compound & symmetry & method & volume [Å³/atom] & measured \\
\hline
MgBe3Po2Te2 & P-4m2 & r2SCAN+rVV10 & 26 & - \\
Na2MoO2F4·H2O & P212121 & r2SCAN+rVV10 & 12 & volume 12.48 Å³/atom (173 K, diffraction) \\
BeAl2O4 & Fd-3m & r2SCAN+rVV10 & 8 & BeAl2O4 (Pnma): volume 8.16 Å³/atom (diffraction) \\
LiMg4Zn2AlO8 & I4/mmm & r2SCAN+rVV10 & 9 & - \\
NiAl6TiO12 & R3 & DFT-r2SCAN & 9 & - \\
triclinic Mg13Cd7Zn14SiSe35 & #1 & HSEsol & 25 & - \\
Ge15Se2 & P-3m1 & r2SCAN+rVV10 & 23 & - \\
hexagonal La3CuSiTe7 & #173 & DFT-r2SCAN & 32 & - \\